{"formula": "ScIn2AlO6", "sg": "R3", "xc": "DFT-PBEsol", "computed minimum direct energy gap [eV]": 2.962}
{"formula": "rhombohedral BaTiO3", "sg": "R3m", "case": "+1.5% biaxial strain in the (0001) plane", "expt.": "unstrained BaTiO3 (P4mm): smallest direct gap 3.05 eV (298 K, optical absorption)", "xc": "PBE0", "computed minimum direct energy gap [eV]": 5.052}
{"formula": "In₆TeS₂Se₃", "case": "ultrathin sheet, +2.4% biaxial strain in its plane", "xc": "LAK", "computed minimum direct energy gap [eV]": 1.772}
{"formula": "Rb2S", "sg": "Pnma", "xc": "HSE06@PBE", "computed minimum direct energy gap [eV]": 3.116}
{"formula": "ZrTiN₂Br₂", "sg": "Pmm2", "xc": "PBE+D3(BJ)", "computed minimum direct energy gap [eV]": 1.037}
{"formula": "La₂YAlO₆", "sg": "C2/m", "xc": "mBJ", "computed minimum direct energy gap [eV]": 4.186}
{"formula": "AlGa2As3", "sg": "P3m1", "xc": "DFT-PBEsol", "computed minimum direct energy gap [eV]": 0.719}
{"formula": "α-PbO", "sg": "P4/nmm", "expt.": "smallest direct gap 2.84 eV (300 K, optical absorption)", "xc": "r²SCAN+rVV10", "computed minimum direct energy gap [eV]": 2.665}